Calculated properties

| Formula | Space group | System | measured | Theory | Remark | Result |
|---|---|---|---|---|---|---|
| Fe2PbTi | Fm-3m | - | - | BEEF-vdW | without LO-TO splitting | highest phonon wavenumber at q = 0 (without LO–TO splitting) 237 1/cm |
| AlCo3Mn2 | Cmmm | - | - | AM05 | - | D(E) averaged from about 0.2 eV below to about 0.2 eV above E_F 0.494 states/eV per atom; spin polarization near E_F 85.38 %; max. atomic spin moment m_s 2.699 Bohr magnetons |
| CaF6K2Na | Fm-3m | at 6 GPa | - | PET-MAD-S 1.6 (machine-learned potential) | - | wavenumber of the lowest-lying optical phonon at the Brillouin zone centre (negative if imaginary) -95.31 1/cm |
| HgS2Se2Zn3 | Pm | - | - | GLLB-SC | - | electron band mass 0.13 m0 |
| Cu3Zn | P4/mmm | - | Cu3Zn (phase not stated): formation enthalpy = -30.1 kJ/mol (298 K) | LDA | - | formation enthalpy -0.05 eV per atom |
| Pd3Zn | Pm-3m | - | - | r²SCAN | - | mean atomic volume 14.5 Å³ per atom |
| Ag2AlGaSr | Imm2 | - | - | HSE06 | - | D(E) averaged from about 0.2 eV below to about 0.2 eV above E_F 0.312 states/eV per atom |
| BaAg2SiS2Te2 | C2 | +1.6% biaxial strain in the (001) plane | - | SevenNet-l3i5 (machine-learned potential) | - | mean atomic volume 28.8 Å³ per atom |
| FeMgO2 | I41/amd | - | - | AM05 | - | D(E) averaged from about 0.2 eV below to about 0.2 eV above E_F 0.408 states/eV per atom; spin polarization near E_F -82.73 %; max. atomic spin moment m_s 3.540 Bohr magnetons |
| TaTiZn2 | P4/mmm | - | - | PBEsol | without LO-TO splitting | highest phonon wavenumber at q = 0 (without LO–TO splitting) 258 1/cm |
| Ge2MgPdSr | I-4m2 | +3% shear strain between [100] and [001] | - | r²SCAN | without LO-TO splitting | highest phonon wavenumber at q = 0 (without LO–TO splitting) 284 1/cm |
| Cs2Li3NaRb2S4 | Fmm2 | - | - | PET-OMat-S (machine-learned potential) | - | B_0 20 GPa |
| Ca4O9Ta2 | P63/m | - | - | HSE06 | - | mean atomic volume 13.9 Å³ per atom |
| ScTiAg4Al2 | P4/mmm | - | - | r²SCAN+rVV10 | - | mean atomic volume 16.8 Å³ per atom |
| CdMg2Se2Te | Cmc21 | - | - | r²SCAN+D3(BJ) | doubtful: it includes the strain energy of another functional's geometry | formation enthalpy -1.10 eV per atom |
| Cd3S3TeZn | P3m1 | -3% biaxial strain in the (0001) plane | - | r²SCAN | - | mean atomic volume 25.2 Å³ per atom |
| SrCaZn | P4/nmm | - | - | PBEsol | - | D(E) averaged from about 0.2 eV below to about 0.2 eV above E_F 1.186 states/eV per atom |
| Pt2S2Se4Sn | C2 | - | - | r²SCAN+rVV10 | - | formation enthalpy -0.49 eV per atom |
| CrB-type CaSi | Cmcm | - | - | r²SCAN | - | maximum distance from Si to its first-shell neighbors 2.442 Å |
| MnPdNi2 | P4/mmm | - | - | PBEsol | - | D(E) averaged from about 0.2 eV below to about 0.2 eV above E_F 1.022 states/eV per atom; average electron speed at the Fermi level 2.722 10⁵ m/s; spin polarization near E_F 5.08 %; Hill shear modulus 95.85 GPa; VRH Young's modulus 246.5 GPa; second-order elastic constant C11 274.0 GPa |
| Cd2O4Zr | Imma | on the lattice of Mg2ZrO4 | - | HISS | - | calculated bandgap 4.53 eV |
| Al3InP3Sb | P3m1 | - | - | r²SCAN | without LO-TO splitting | highest phonon wavenumber at q = 0 (without LO–TO splitting) 451 1/cm |
| Nb3Ni2 | I4/mmm | - | - | HSE06 | - | wavenumber of the lowest-lying optical phonon at the Brillouin zone centre (negative if imaginary) 113.6 1/cm |
| Mn2Sb | P4/nmm | - | - | PBEsol | not the ground state; without LO-TO splitting | highest phonon wavenumber at q = 0 (without LO–TO splitting) 266 1/cm |
| O6Pd2PtTc | Cmmm | - | - | PBEsol | - | wavenumber of the lowest-lying optical phonon at the Brillouin zone centre (negative if imaginary) 101.7 1/cm |
| Au6Zn2Cu | P-1 | - | - | r²SCAN | - | mean atomic volume 16.1 Å³ per atom |
| BaN3Re | Cmcm | on the lattice of BaMnN3 | - | r²SCAN+rVV10 | - | D(E) averaged from about 0.2 eV below to about 0.2 eV above E_F 0.271 states/eV per atom |
| W2B | I4/mcm | +1.5% biaxial strain in the (110) plane, other dimensions held | unstrained W2B (I4/mcm): band gap = 0 eV (a metal, no gap) | HSE06 | - | calculated bandgap 0.00 eV |
| Ba4GeS4Se4Si | Pm | - | - | r²SCAN+rVV10 | - | calculated smallest direct gap 2.554 eV |
| Na2S2Se2SiZn | C2 | - | - | MACE-MPA-0 (machine-learned potential) | - | mean atomic volume 23.9 Å³ per atom |
| Ba2CuS3 | Immm | - | - | r²SCAN | - | mean atomic volume 26.9 Å³ per atom |
| WRuNi2 | I-4m2 | - | - | PBEsol+DMFT | - | long-time d-shell moment in the paramagnet (maximum over sites) 0.110 Bohr magnetons; largest instantaneous d-electron local moment 1.508 Bohr magnetons; quasi-particle mass in units of the bare band mass 1.297 |